Simulation summary

| compound | space group | method | result | measured |
|---|---|---|---|---|
| Ca2Co2Ge2C | C2/m | r²SCAN | elastic stiffness C11 161 GPa; elastic stiffness C12 28.5 GPa; elastic stiffness C13 43.4 GPa; elastic stiffness C22 178 GPa; elastic stiffness C23 58.0 GPa; elastic stiffness C33 134 GPa | - |
| CrXeF₆ | P2₁/c | r2SCAN+U+rVV10 | elastic stiffness C46 0.8 GPa | - |
| Zr₄O₅N₂ | P1 | r²SCAN | elastic stiffness C11 353 GPa; elastic stiffness C12 166 GPa; elastic stiffness C13 162 GPa; elastic stiffness C22 366 GPa; elastic stiffness C23 142 GPa; elastic stiffness C33 368 GPa | - |
| YLF (LiYF₄) | I4₁/a | r²SCAN | elastic stiffness C11 126 GPa; elastic stiffness C12 57.2 GPa; elastic stiffness C13 64.8 GPa; elastic stiffness C33 171 GPa; elastic stiffness C44 40.7 GPa; elastic stiffness C66 23.4 GPa | C11 121 GPa (tetragonal, single crystal, 298 K), C12 60.9 GPa (ultrasonic), C13 52.6 GPa (ultrasonic), C33 156 GPa (ultrasonic), C44 40.9 GPa (single crystal), C66 17.7 GPa (single crystal) |